DFT results

compound, symmetry, system, theory, remark, result, observed
AuBiF4, Cmmm, -, PBE+D3(BJ), -, electron band mass 0.66 mₑ, -
HfZrCoP, P21/m, -2.25% uniaxial strain along [100], DFT-PBE, -, "near-Fermi-level density of states (DOS, window half-width ≈ 0.2 eV) 0.833 states/eV per atom; strain energy per atom 6.161 meV per atom; applied uniaxial stress (σ > 0 for tension) -5.113 GPa", -
La2TeO6, R-3, -, hybrid DFT (HSE06), -, calculated Eg 5.11 eV, "La2TeO6 (P212121): band gap = 4.3 eV (powder, diffuse reflectance)"
BCT-ZnO, -, -, DFT-PBEsol, -, mean atomic volume 12.3 Å3/atom, ZnO (P63mc): volume = 11.80 Å³/atom (diffraction)
InGaPAs, R3m, ε_biax = +3.6% in the (0001) plane, DFT (LDA), doubtful: the gap is so narrow that the bands may be crossed or inverted, calculated minimum direct band gap 0.033 eV, -
CdZnSn2O6, R3, +0.5% biaxial strain in the (0001) plane, SevenNet-0 (machine-learned potential), -, strain energy per atom 0.551 meV per atom; mean in-plane stress σ∥ (positive = tensile) 1.382 GPa, -
Ni3Cu2Al5, P4/mmm, -3% uniaxial strain along [110], SCAN, "doubtful: the k-mesh, or the interpolation on it, may be too coarse", "near-Fermi-level density of states (DOS, window half-width ≈ 0.2 eV) 0.264 states/eV per atom", -
Pt4SiGe3, R3, -, MACE-MPA-0 (machine-learned potential), -, mean atomic volume 16.1 Å3/atom, -
HfPtS4, P2/m, -, PBE+D3(BJ), -, lowest zone-centre optic mode frequency (negative when imaginary) -83.96 cm-1, -
Al2PAs, Pmn2_1, -, DFT (r2SCAN), -, mean atomic volume 21.7 Å3/atom, -
ZrSSe, C2/m, -, PET-MAD-S 1.6+D3(BJ) (machine-learned potential), -, mean atomic volume 24.2 Å3/atom, -
HfGeSi2O8, P1, -, DFT (r2SCAN), -, formation enthalpy -2.82 eV atom⁻¹, -